Calculated properties

GFN1-xTB (tight binding) predicts that SiGe (P3m1) has a V/N of 23 Å3/atom.
GGA-PBEsol gives NaCl-type HfC (remark: doubtful) a V/N of 12 Å3/atom.
PBE+D3 predicts that orthorhombic ZnGeN₂ (biaxial ε_∥ = -1%, (001) plane) has a V/N of 11 Å3/atom. When unstrained ZnGeN2 (Pna21) is measured, the volume is 11.40 Å³/atom (diffraction).
Tersoff (force field) predicts that 33R-SiC (+1.6% axial strain in the [0001] direction) has a V/N of 10 Å3/atom. As measured, unstrained SiC (P3m1) has a volume of 10.34 Å³/atom (diffraction).
SevenNet-0 (machine-learned potential) gives VSnS₄ (Cmmm) (at 1 gigapascals) a V/N of 21 Å3/atom.
optB86b-vdW gives TiSi (Cmmm) (biaxial ε_∥ = -0.5%, (010) plane) a V/N of 14 Å3/atom.
GGA-PBE gives Ti (Fm3̄m) a V/N of 17 Å3/atom. As measured, Ti (P63/mmc) has a volume of 17.66 Å³/atom (diffraction).
SevenNet-l3i5 (machine-learned potential) predicts that Ta₂B (I4/mcm) has a V/N of 14 Å3/atom. Experiment gives it a volume of 13.56 Å³/atom (diffraction).
LDA predicts that chalcopyrite MgSiAs₂ has a V/N of 23 Å3/atom.
GGA-PBE gives BaSm₂FeS₅ (I4/mcm) a V/N of 23 Å3/atom.
BKS (force field) gives quartz (SiO₂) (P3₁21) (biaxial ε_∥ = +3%, (112̄0) plane) a V/N of 13 Å3/atom. In the lab, unstrained SiO2 (P3121) shows a volume of 12.56 Å³/atom (diffraction).
SevenNet-l3i5 (machine-learned potential) predicts that Ba₂SrTi₃O₉ (Cmmm) (-1.6% axial strain in the [100] direction) has a V/N of 13 Å3/atom.